First-principles data

The (111) surface of Mg3P2 (space group Pn-3m) (13.8 Å film) was studied in HSE06@PBE, where its calculated VBM–CBM gap equals 2.1 eV. When bulk Mg3P2 (Ia-3) is measured, the band gap is 1.6 eV (approximate value).
cubic GaN was studied in PBE, where its calculated VBM–CBM gap equals 1.8 eV. When it is measured, the band gap is 3.3 eV (zincblende, 0 K, direct).
The (010) facet of ordered In₀.₂₅Ga₀.₅Al₀.₂₅P (space group Cm) (9.8 Å film) was studied in HSE06@PBE, where its calculated VBM–CBM gap equals 2.3 eV.
Within PBEsol, Nb₅Te₄ (space group I4/m) is found to have a calculated VBM–CBM gap of 0.0 eV.
The (110) surface of InGaN2 (space group I-42d) (5.1 Å film) was studied in PBE, where its calculated VBM–CBM gap equals 0.6 eV. As measured, In0.5Ga0.5N (alloy, wurtzite, P63mc) has a band gap of 1.75 eV (film, 295 K, optical absorption).
Within PBEsol, Ca3GeS (space group Imma) is found to have a calculated VBM–CBM gap of 0.6 eV.
The (100) facet of ordered Zr₀.₅Ti₀.₅O₂ (space group Pmn2₁) (7.8 Å film) was studied in HSE06, where its calculated VBM–CBM gap equals 5.5 eV. In the lab, bulk Zr0.5Ti0.5O2 (alloy, Pbcn) shows a band gap of 3.65 eV (diffuse reflectance at room temperature).
TiGe₂O₆ (space group C222) was studied in PBEsol, where its calculated VBM–CBM gap equals 4.1 eV.
Within PBE0@PBE, a sheet of epsilon-InSe (space group P-6m2) (3 layers) is found to have a calculated VBM–CBM gap of 1.9 eV. In the lab, InSe (P-6m2) shows an optical gap of 1.9 eV (film, 2 layers, 300 K, photoluminescence).
The (11-20) facet of lonsdaleite Ge (8.0 Å film, hydrogen-capped) was studied in PBE, where its calculated VBM–CBM gap equals 1.6 eV.
Within r2SCAN, the (100) surface of Li2MgZrO4 (space group I-4m2) (10.5 Å film) is found to have a calculated VBM–CBM gap of 3.6 eV.
Within PBEsol, the (110) facet of Ba₂LiOsO₆ (space group Fm-3m) (11.4 Å film) is found to have a calculated VBM–CBM gap of 0.0 eV.
Within HSE06@PBE, the (010) facet of ordered In₀.₂₅Ga₀.₂₅Al₀.₅P (space group Cm) (5.9 Å film) is found to have a calculated VBM–CBM gap of 1.2 eV.
Within PBEsol, the (010) facet of monoclinic NbTe₂ (space group C2/m) (7.3 Å film) is found to have a calculated VBM–CBM gap of 0.0 eV. In experiments on bulk NbTe2 (C2/m), the band gap is 0 eV (a metal, no gap).
The (001) surface of TiNiSi (space group P4/nmm) (18.6 Å film) was studied in revPBE, where its calculated VBM–CBM gap equals 0.0 eV.
Within PBE, the (001) facet of TiO₂-II (9.9 Å film) is found to have a calculated VBM–CBM gap of 2.5 eV. In experiments on TiO2 (Pbcn), the optical gap is 3.18 eV (nanostructure, roughly, taken as an indirect gap, at an unstated temperature, by EELS and diffuse reflectance, on a nanocrystalline powder).
Within PBE, a two-dimensional crystal of W₂MoS₆ (space group Cm) (2 layers) is found to have a calculated VBM–CBM gap of 1.3 eV.
Within r2SCAN+rVV10, Ti3MoW2Se12 (space group P-62m) is found to have a calculated VBM–CBM gap of 0.0 eV.
Sb₃As (space group R3m) was studied in HSE06, where its calculated VBM–CBM gap equals 0.0 eV.
Within HSE06, the (110) facet of half-Heusler ScAuSn (4.6 Å film) is found to have a calculated VBM–CBM gap of 0.8 eV.
Within rev-vdW-DF2, a sheet of PbBr2 (space group Cmce) (3 layers) is found to have a calculated VBM–CBM gap of 2.5 eV. As measured, bulk PbBr2 (Pnma) has an optical gap of 3.93 eV (8 K, two-photon excitation spectroscopy).
The (010) facet of marcasite-type FeSe₂ (11.6 Å film) was studied in r2SCAN+rVV10 (remark: doubtful), where its calculated VBM–CBM gap equals 0.2 eV. Experimentally, bulk FeSe2 (orthorhombic, Pnnm) has a band gap of 1.0 eV.
The (11-20) facet of Al₂O₃ (space group R-3) (4.8 Å film) was studied in PBE0@PBE, where its calculated VBM–CBM gap equals 6.0 eV. Measurements on bulk Al2O3 (phase not stated) find a band gap of 9.0 eV.
Within HSE06@PBE, a two-dimensional crystal of ordered W₀.₅Mo₀.₅S₂ (space group Pmmn) (2 layers) is found to have a calculated VBM–CBM gap of 1.8 eV. In experiments on W0.5Mo0.5S2 (alloy, P63/mmc), the band gap is 2.2 eV (1 layer, 300 K, scanning tunnelling spectroscopy).